Calculated properties

Calculations on As2 Ga1 In7 P6 (Pm, no. 6) with MACE-MPA-0+D3(BJ) (machine-learned potential) (remark: without LO-TO splitting) yield a highest-frequency Γ mode without LO–TO splitting of 343 cm-1. Calculations on zincblende SiGe (+2% axial strain along [111] at fixed cross-section) with DFT (LDA) (remark: without LO-TO splitting) yield a highest-frequency Γ mode without LO–TO splitting of 411 cm-1. When Si0.5Ge0.5 (diamond-type random alloy, Fd-3m) is measured, the highest zone-centre phonon is 490 cm⁻¹ (film, 300 K, Raman scattering). Calculations on B11 ZrAg with DFT-r2SCAN (remark: without LO-TO splitting) yield a highest-frequency Γ mode without LO–TO splitting of 211 cm-1. Calculations on Fe5 Mn2 (R3̄m, no. 166) with MACE-MPA-0 (machine-learned potential) (remark: without LO-TO splitting) yield a highest-frequency Γ mode without LO–TO splitting of 196 cm-1. With PET-OMAD-S (machine-learned potential), we obtain for Al2 Pt1 Zn1 (P3̄m1, no. 164) (remark: without LO-TO splitting) a highest-frequency Γ mode without LO–TO splitting of 269 cm-1. With rev-vdW-DF2, we obtain for a sheet of B1 N1 O2 (uniaxially strained in-plane by -0.5%, normal to a shortest lattice vector) (remark: without LO-TO splitting) a highest-frequency Γ mode without LO–TO splitting of 1280 cm-1. Calculations on Li4 Mg2 Si1 Sn1 (Cmm2, no. 35) with MACE-MPA-0 (machine-learned potential) (remark: without LO-TO splitting) yield a highest-frequency Γ mode without LO–TO splitting of 397 cm-1. With DFT-PBE, we obtain for wurtzite indium(III) antimonide (biaxially strained by +3.6% in the (112̄0) plane) (remark: without LO-TO splitting) a highest-frequency Γ mode without LO–TO splitting of 160 cm-1. Experimentally, unstrained InSb (zinc blende, F-43m) has a highest zone-centre phonon of 180 cm⁻¹ (Raman spectroscopy). With GFN1-xTB (tight binding), we obtain for Si3 Sn1 (Fmm2, no. 42) (uniaxial strain ε = +2% along [001]) (remark: without LO-TO splitting) a highest-frequency Γ mode without LO–TO splitting of 471 cm-1. Calculations on tin antimonide (SnSb) (P4/mmm, no. 123) with PET-OMAD-S (machine-learned potential) (remark: without LO-TO splitting) yield a highest-frequency Γ mode without LO–TO splitting of 121 cm-1. With PBE+D3(BJ), we obtain for aluminium arsenide (AlAs) (uniaxial strain ε = +3% along [001]) (remark: without LO-TO splitting) a highest-frequency Γ mode without LO–TO splitting of 357 cm-1. Experimentally, unstrained AlAs (zinc blende, F-43m) has a highest zone-centre phonon of 363 cm⁻¹ (Raman). Calculations on Al4 As5 Ga4 Sb3 (Pm, no. 6) with MACE-MPA-0 (machine-learned potential) (remark: without LO-TO splitting) yield a highest-frequency Γ mode without LO–TO splitting of 334 cm-1. Calculations on zincblende zinc(II) sulfide (F4̄3m, no. 216) with PBE+D3(BJ) (remark: without LO-TO splitting) yield a highest-frequency Γ mode without LO–TO splitting of 277 cm-1. As measured, it has a highest zone-centre phonon of 278 cm⁻¹ (at 16 K, by Raman scattering). Calculations on I1 Mg1 Sc1 Se2 (I4̄m2, no. 119) with PET-MAD-S 1.6 (machine-learned potential) (remark: without LO-TO splitting) yield a highest-frequency Γ mode without LO–TO splitting of 288 cm-1. Calculations on Cl8 Li6 Zn1 (Fm3̄m, no. 225) with MACE-MPA-0 (machine-learned potential) (remark: without LO-TO splitting) yield a highest-frequency Γ mode without LO–TO splitting of 386 cm-1. Calculations on Ge3 Si1 (P3m1, no. 156) (uniaxial strain ε = -1.5% along [0001]) with GFN1-xTB (tight binding) (remark: without LO-TO splitting) yield a highest-frequency Γ mode without LO–TO splitting of 325 cm-1. With DFT-PBEsol, we obtain for Bi1 In3 (Fm3̄m, no. 225) (remark: without LO-TO splitting) a highest-frequency Γ mode without LO–TO splitting of 82 cm-1. With MACE-MPA-0 (machine-learned potential), we obtain for tetragonal rutile stannic oxide (uniaxial strain ε = +1.5% along [001]) (remark: without LO-TO splitting) a highest-frequency Γ mode without LO–TO splitting of 705 cm-1. In the lab, unstrained SnO2 (rutile, P42/mnm) shows a highest zone-centre phonon of 782 cm⁻¹ (single crystal, B2g). Calculations on N2 Nb1 Ru1 (P2/m, no. 10) with PET-OMat-S (machine-learned potential) (remark: without LO-TO splitting) yield a highest-frequency Γ mode without LO–TO splitting of 538 cm-1. With DFT-r2SCAN, we obtain for CsCl-type MgPd (Pm3̄m, no. 221) (+3% axial strain along [001] at fixed cross-section) (remark: without LO-TO splitting) a highest-frequency Γ mode without LO–TO splitting of 233 cm-1. Calculations on Al2 C2 Hf3 Ti1 (P3m1, no. 156) with PET-MAD-S 1.6 (machine-learned potential) (remark: without LO-TO splitting) yield a highest-frequency Γ mode without LO–TO splitting of 621 cm-1. With PET-MAD-S 1.6 (machine-learned potential), we obtain for Pb7 S2 Se5 (C2/m, no. 12) (remark: without LO-TO splitting) a highest-frequency Γ mode without LO–TO splitting of 196 cm-1. Calculations on B1 Ba1 F4 I1 (F4̄3m, no. 216) with DFT-PBE (remark: without LO-TO splitting) yield a highest-frequency Γ mode without LO–TO splitting of 989 cm-1. With SevenNet-0+D3(BJ) (machine-learned potential), we obtain for O6 Sc1 Sr2 Ta1 (C2/m, no. 12) (remark: without LO-TO splitting) a highest-frequency Γ mode without LO–TO splitting of 810 cm-1.